Simulation summary

Task: estimate the Ziman's formula (on r²SCAN's electron-phonon coupling, with PBEsol's spin-orbit correction) result for ScHfN2 [P4/nmm] (spin-orbit: if heavy).
Answer: rise of the phonon-limited resistivity with temperature at 300 K in r2SCAN, with any correction for spin-orbit coupling 0.455 % per K

Q: What does DFT-r2SCAN give for Hg2SnSiP4 [I-4]?
A: The lattice thermal conductivity in its best direction at 300 K by the Boltzmann equation in r2SCAN is 1.99 W/(m K).

Q: What does DFT-r2SCAN give for hexagonal La2O3 [P-3m1] (remark: without LO-TO splitting)?
A: The top optical phonon is 441 cm-1.
As measured, La2O3 (P-3m1) has a highest zone-centre phonon of 408 cm⁻¹ (single crystal, Raman spectroscopy).

Task: estimate the vdW-DF3-opt2 result for 3R-MoS2 [R3m].
Answer: net moment 0.0 μB/atom

Q: What does Boltzmann equation in PET-MAD, on a structure that the potential relaxed and DFT didn't give for MgHBr [C2/m] (temperature: 300)?
A: The share of the lattice thermal conductivity that is tunnelling between modes at 300 K by the Boltzmann equation in a learned potential is 3.00 %, the share of the heat-carrying phonons' scattering that is by four-phonon collisions at 300 K by the Boltzmann equation in a learned potential is 5.0 %, the free path beyond which half of the heat is carried at 300 K by the Boltzmann equation in a learned potential is 24.7 nm, the lattice thermal conductivity along a at 300 K by the Boltzmann equation in a learned potential is 5.01 W/(m K), the lattice thermal conductivity along b at 300 K by the Boltzmann equation in a learned potential is 6.44 W/(m K) and the lattice thermal conductivity along c at 300 K by the Boltzmann equation in a learned potential is 1.29 W/(m K).

Q: What does r²SCAN+U give for Ca2AgNi2V3O12 [P21/c]?
A: The bulk modulus is 99 GPa.

Q: What does r²SCAN+rVV10 give for Sb2TeS2 [Pm]?
A: The energy of formation is -0.2 eV/atom.

Task: estimate the DFT-r2SCAN result for the (113) face of HfNb4Mo [Pmma].
Answer: surface energy 2.2 J/m2

Task: estimate the r²SCAN+U result for Cr(IO3)(SeO3) [P3].
Answer: largest atomic moment 2.47 μB, magnetisation 0.28 T and lead of parallel spins over the best other order 1 meV per magnetic atom

Task: estimate the DFT-PBEsol result for Cu7MgGe8O24 [P2/m].
Answer: energy of formation -1.3 eV/atom

Task: estimate the Boltzmann equation in r²SCAN+rVV10 result for AuSbTe [C2/c] (temperature: 300).
Answer: mean lattice thermal conductivity at 300 K by the Boltzmann equation in r2SCAN 2.37 W/(m K), lattice thermal conductivity in its worst direction at 300 K by the Boltzmann equation in r2SCAN 1.29 W/(m K), ratio of the best direction's lattice thermal conductivity to the worst's at 300 K by the Boltzmann equation in r2SCAN 2.53, mean width of the phonons, as a share of their frequency, at 300 K by the Boltzmann equation in r2SCAN 1.10 % and share of the lattice thermal conductivity that is tunnelling between modes at 300 K by the Boltzmann equation in r2SCAN 2.93 %

Q: What does DFT-r2SCAN give for CePd6O8 [Pm-3]?
A: The energy of formation is -1.2 eV/atom.

Q: What does DFT-r2SCAN give for PaPtGa [F-43m]?
A: The net moment is 0.0 μB/atom.

Q: What does DFT-r2SCAN give for LiScS2 [R-3m]?
A: The energy of formation is -2.0 eV/atom.

Task: estimate the DFT-r2SCAN result for CsLu(SeO3)I2 [P21/m] (temperature: 300).
Answer: lattice thermal conductivity along c at 300 K by the Boltzmann equation in r2SCAN 0.33 W/(m K)

Q: What does DFT-PBEsol give for MgNb2Be2Ge2 [Immm]?
A: The bulk modulus is 129 GPa.

Q: What does r²SCAN+U+rVV10 give for the (0001) face of MnV3Cl8 [P-3m1]?
A: The surface energy is 0.1 J/m2.

Q: What does DFT-HSE06 give for Ca2Hf3O8 [R-3m]?
A: The theoretical band gap is 5.8 eV.

Q: What does HSE06+D3 give for ZnPtW2S8 [P42/mcm]?
A: The net moment is 0.0 μB/atom.

Task: estimate the DFT-r2SCAN result for Tc4Os4CN [P-6m2].
Answer: energy of formation -0.1 eV/atom

Q: What does DFT-r2SCAN give for the (100) face of YOF [Pbca]?
A: The ionization energy is 6.9 eV.

Q: What does Boltzmann equation in the hybrid HSE06 give for CuNb3O8 [P-1] (temperature: 300)?
A: The mean lattice thermal conductivity at 300 K by the Boltzmann equation in HSE06 is 6.61 W/(m K), the lattice thermal conductivity in its worst direction at 300 K by the Boltzmann equation in HSE06 is 3.31 W/(m K), the ratio of the best direction's lattice thermal conductivity to the worst's at 300 K by the Boltzmann equation in HSE06 is 2.77, the mean width of the phonons, as a share of their frequency, at 300 K by the Boltzmann equation in HSE06 is 2.04 % and the share of the lattice thermal conductivity that is tunnelling between modes at 300 K by the Boltzmann equation in HSE06 is 8.63 %.

Q: What does DFT-HSE06 give for Cs2Rb2TiO4 [P-1]?
A: The theoretical band gap is 3.7 eV.

Q: What does DFT-r2SCAN give for the (100) face of AgAlSi2As4 [I-4] (remark: may be polar)?
A: The surface energy is 0.8 J/m2.

Q: What does DFT-r2SCAN give for the (01-12) face of Ga3AsS3 [R3m] (remark: may be polar)?
A: The surface energy is 0.6 J/m2.

Task: estimate the DFT-r2SCAN result for LiNdO2 [P21/c].
Answer: density 6.15 g/cm³ and energy above competing phases -9 meV/atom

Task: estimate the r²SCAN+rVV10 with independent particles and HSE06's gap result for In8Te12S3 [C2/c].
Answer: spread of the onset of absorption between polarisations 0.22 eV, electronic permittivity by independent particles 11.09, limiting solar efficiency of a film 500 nm thick 29.7 % and absorption coefficient at 589 nm 40.99 per μm

Q: What does DFT-r2SCAN give for the (001) face of Sb2O(SO4)2 [C2/c]?
A: The surface energy is 0.2 J/m2.

Q: What does DFT-r2SCAN give for SiC [P63]?
A: The bulk modulus is 222 GPa.
Measurements on SiC (zinc blende (3C, beta), F-43m) find a bulk modulus of 225 GPa (quoted earlier experiment).

Task: estimate the DFT-r2SCAN result for BeSiAsP [Pmm2].
Answer: volume 18 Å³/atom

Q: What does DFT-r2SCAN give for the (100) face of Cs2Bi2V2WO12 [C2/c]?
A: The surface energy is 0.3 J/m2.

Task: estimate the r²SCAN, from the optical spectrum result for ZrSiSe [P4/nmm].
Answer: plasma energy of the free electrons 2.18 eV